Calculated properties

Crystal & Space group & System & Method & Result & experiment \\
\hline
monoclinic FeSSeZn & Cm & - & DFT-PBE & calculated density 4.576 g/cm³; mean nearest-neighbor separation 2.354 angstrom; a 6.716 angstrom; lattice parameter b 3.928 angstrom; c-axis lattice parameter 6.741 angstrom; interaxial angle β in the conventional cell 108.6 degrees & - \\
CaPt2Al9 & P6/mmm & - & DFT-PBEsol & mean density of states in a window of roughly ±0.4 eV centred on E$_{F}$ 0.324 states/eV per atom & - \\
tetragonal La$_{2}$O$_{2}$Te & I4/mmm & (001) in-plane biaxial strain of -1% & PET-OMat-S (machine-learned potential) & mean atomic volume 22.4 Å^3/atom & unstrained La2O2Te (I4/mmm): volume = 22.26 Å³/atom (diffraction) \\
B1 CNb & - & - & AM05 & mean density of states in a window of roughly ±0.2 eV centred on E$_{F}$ 0.366 states/eV per atom; mean Fermi speed 8.076 10⁵ m/s; VRH shear modulus G 208.4 GPa; VRH Young's modulus 514.5 GPa; elastic stiffness constant C$_{11}$ 708.5 GPa; elastic stiffness constant C$_{12}$ 130.0 GPa & shear modulus = 188 GPa (B1, 300 K), Young's modulus = 580 GPa, C11 = 620 GPa (rock salt, single crystal), C12 = 200 GPa (rock salt, single crystal) \\